Calculated properties

We ran r²SCAN on cubic tantalum oxynitride (P2<sub>1</sub>3) and found that its average volume per atom is 11.0 Å³/atom. Experimentally, TaON (P21/c) has a volume of 10.76 Å³/atom (diffraction).
We ran r²SCAN+rVV10 on the (10-14) facet of rhombohedral CsLaSe<sub>2</sub> (R-3m) and found that its valence band maximum below the vacuum level is 4.58 eV.
We ran r²SCAN on triclinic Be<sub>4</sub>Al<sub>5</sub>B<sub>11</sub>O<sub>28</sub> (P1) and found that its theoretical direct band gap is 7.18 eV.
When CuGaSe<sub>2</sub> grown at 370 °C (anion share 1, Cu share 0.9) with Be at a doping level of 10^15 cm⁻³ is calculated with VASP (PBEsol), the acceptor depth is 0.0408 eV.
We ran r²SCAN on alpha-gallium oxide and found that its heat of formation is -2.07 eV per atom. Measurements on Ga2O3 (β, monoclinic, C2/m) find a formation enthalpy of -1089.1 kJ/mol.
We ran PBE on the (110) facet of FeB-type thorium monosilicide and found that its WF is 3.09 eV.
When hexagonal rubidium zirconate (P6<sub>3</sub>/mcm) is calculated with r²SCAN, the D<sub>calc</sub> is 5.09 g/cm3, the formation energy with respect to competing phases is 82 meV/atom and the crystal binding energy relative to isolated atoms is 5.20 eV per atom.
We ran r²SCAN on rhombohedral Ti(SO<sub>3</sub>)(SO<sub>4</sub>) (R3) and found that its magnetic moment is 0.00 μB per atom.
We ran HSE (25% exact exchange, 33% in cubic BN) defect energies in mass action on BAs with 10^19.51 beryllium dopant atoms per cubic centimetre, synthesized at 800 °C with the anion share set to 1 and found that its log10 p (cm^-3) is 19.51 and its dopant chemical potential relative to saturation is 0.363 eV.
When the (111) facet of cubic LuAuBi (F-43m) is calculated with r²SCAN+rVV10, the surface formation energy is 0.61 J/m2.
When the (0001) facet of AlB2-type BaGa<sub>2</sub> (P6/mmm) is calculated with PBE, the surface formation energy is 0.73 J/m2.
We ran VASP (PBE) and PyCCE on the NV⁻ center with Ge at the cap site in 3C-SiC containing 0.7% ¹³C and 4.7% ²⁹Si under (+1, +1, 0)% strain and found that its nuclear spin memories per defect is 0.501, its free-induction decay time T<sub>2</sub>* is 2.51 µs and its T<sub>2</sub> is 1.48 ms.
We ran HSE06 on rhombohedral LuAgTe<sub>2</sub> (R3m) and found that its theoretical E<sub>g</sub> is 1.35 eV.
When the (001) facet of tetragonal Zr<sub>2</sub>PdH<sub>2</sub> (I4/mmm) is calculated with PBE, the surface formation energy is 1.79 J/m2.
We ran r²SCAN on the (100) facet of monoclinic YWN<sub>3</sub> (Cc) and found that its surface formation energy is 1.60 J/m2.
We ran r²SCAN on rhombohedral Lu<sub>6</sub>WO<sub>12</sub> (R-3) and found that its magnetic moment is 0.00 μB per atom.
When tetragonal Ni<sub>2</sub>RhCu<sub>3</sub>Be<sub>4</sub> (P4/mmm) is calculated with r²SCAN, the heat of formation is -0.33 eV per atom.
When the Ag(111)-supported Au layer is calculated with RPBE with the computational hydrogen electrode, the oxygen reduction overvoltage is 0.829 V.
We ran r²SCAN on rhombohedral KLuO<sub>2</sub> (R-3m) and found that its heat of formation is -3.02 eV per atom.
When the (001) surface of Pt5Si (I4/mcm) is calculated with r²SCAN, the surface formation energy is 1.33 J/m2.
When Ce2ThO6 (P-3m1) is calculated with HSE06, the theoretical direct band gap is 3.58 eV.
When MgCdSe<sub>2</sub>/In<sub>2</sub>PAs (cation first, ε = −0.5% in In<sub>2</sub>PAs) is calculated with PBEsol, the magnitude of ε<sub>barrier</sub> is 0.947 %.
When SrCaSiSe2S2 (Pnma) is calculated with r²SCAN, the magnetic moment is 0.00 μB per atom.
We ran PBEsol on MgZnCd<sub>2</sub>Se<sub>4</sub>/GaInAs<sub>2</sub> (cation first, ε = +0.9% in GaInAs<sub>2</sub>) and found that its magnitude of ε<sub>barrier</sub> is 0.120 %.